DFT results

PET-OMat-S (machine-learned potential) gives cubic CsPbBr3 (Pm-3m, no. 221) (pressure: 1 GPa) a V/N of 41.3 A^3/atom. When CsPbBr3 (Pm-3m) at ambient pressure is measured, the volume is 40.45 Å³/atom (diffraction).
DFT-PBEsol predicts that SiC (P3m1) has a formation energy from the elements of -0.27 eV atom⁻¹. Experiment gives SiC (phase not stated) a formation enthalpy of -65.3 kJ/mol (298 K, marked uncertain).
SevenNet-l3i5+D3(BJ) (machine-learned potential) predicts that GdOBr (P4/nmm, no. 129) (-1% (001) biaxial strain) has a V/N of 20.4 A^3/atom.
DFT-PBEsol gives Ti5Nb5Ge6 (Amm2) (+3.6% uniaxial strain along [100]) a V/N of 16.8 A^3/atom.
PW91+SOC predicts that a 2D sheet of LaYGeI2 (in-plane εxx = εyy = +1.5%) (remark: doubtful) has an E_vac − E_CBM of 4.48 eV.
PBE+D3(BJ) predicts that HfSnS2Se2 (P3m1) (at 1 GPa) (remark: without LO-TO splitting) has a highest phonon wavenumber at q = 0 (without LO–TO splitting) of 332 cm-1.
DFT (LDA) predicts that ordered Cd0.5Hg0.5Te (P3m1, no. 156) (+1.5% (0001) biaxial strain) has a V/N of 34.4 A^3/atom.
MACE-MPA-0 (machine-learned potential) gives PbTaNb2O6 (Amm2, no. 38) (remark: without LO-TO splitting) a highest phonon wavenumber at q = 0 (without LO–TO splitting) of 649 cm-1.
DFT-r2SCAN gives NaFeSn2O6 (C2/c, no. 15) (+0.8% (001) biaxial strain) (remark: not the ground state) a largest Fe–ligand distance in the first coordination shell of 2.069 angstrom and an out-of-plane strain ε⊥ for the (001) orientation of -0.927 %.
rev-vdW-DF2 predicts that SbBN2 (P-3m1) (+3% uniaxial strain along [0001]) has a hole effective mass (harmonic mean over directions) of 0.589 m_e, an E_strain of 0.792 meV/atom and a uniaxial normal stress (compression negative) of 0.703 GPa.
DFT-r2SCAN gives LiRuIn2 (Fm-3m, no. 225) (+4.5% (110) biaxial strain) a calculated E_gap of 0.00 eV.
revPBE gives MoTiSe3Te (P21/m) a calculated E_gap of 0.00 eV.
PBE0@PBE predicts that Tl3AsSe2S (Cm) (-0.8% uniaxial strain along [001]) has a calculated E_gap of 2.11 eV.
vdW-DF-cx gives ordered Mg0.4Zn0.6O (R3m, no. 160) (remark: doubtful: it includes the strain energy of another functional's geometry) a formation energy from the elements of -2.02 eV atom⁻¹.
DFT-PBEsol gives YSc2AlN4 (I4/mmm) a C33 of 438.2 GPa, a C44 of 146.1 GPa, a Poisson's ratio (Hill) of 0.217, a longitudinal acoustic velocity (polycrystalline average) of 9.039 km s⁻¹, a speed of sound (shear waves, polycrystal) of 5.436 km s⁻¹ and a ΘD (elastic) of 794.8 K.
DFT-PBEsol predicts that a 2D sheet of ordered W0.5Mo0.5S2 has a formation energy from the elements of -0.75 eV atom⁻¹.
PBE+D3(BJ) predicts that ordered W0.75Mo0.25Se2 (P-6m2, no. 187) has a V/N of 19.8 A^3/atom.
DFT-PBE gives wurtzite CdS (P63mc, no. 186) a ρ_calc of 4.632 g cm⁻³, an average nearest-neighbor distance of 2.561 angstrom, a unit-cell edge length a of 4.188 angstrom, a unit-cell parameter c of 6.817 angstrom and a shortest interatomic distance involving Cd of 2.561 angstrom. In experiments on it, the density is 4.82 g/cm³ (greenockite, hexagonal) and a = 4.14 Å.
rev-vdW-DF2 predicts that Pt3SSe5 (P3m1, no. 156) has a V/N of 20.0 A^3/atom.
r2SCAN+rVV10 gives SrCaRu2O6 (Imm2, no. 44) a total magnetic moment per atom of 0.40 μB per atom.
CHGNet 0.3.0+D3(BJ) (machine-learned potential) gives Zr2GeSiO8 (P3, no. 143) (uniaxially strained by +1.5% along [11-20]) an E_strain of 0.556 meV/atom and a uniaxial normal stress (compression negative) of 0.543 GPa.
PBE0 gives Cu2PbO2 (C2/c, no. 15) a calculated E_gap of 2.40 eV. In experiments on Cu2PbO2 (C2/c), the band gap is 1.7 eV (powder, optical measurement).
PW91 predicts that Fe4ZnB4Si (Cmmm, no. 65) (collinear AFM, moments changing sign from one (001) plane to the next) has a total magnetic moment per atom of 0.00 μB per atom.
DFT-PBEsol predicts that La2Ni2In (P4/mbm, no. 127) has a unit-cell edge length a of 7.509 angstrom, a unit-cell parameter c of 3.821 angstrom, a ρ_calc of 7.862 g cm⁻³, an average nearest-neighbor distance of 2.781 angstrom, a d_min(Ni–first shell) of 2.572 angstrom and a largest Ni–ligand distance in the first coordination shell of 2.987 angstrom. In experiments on La2Ni2In (P4/mbm), a = 7.645, c = 3.891 Å (tetragonal Mo2FeB2 type, single crystal, powder XRD).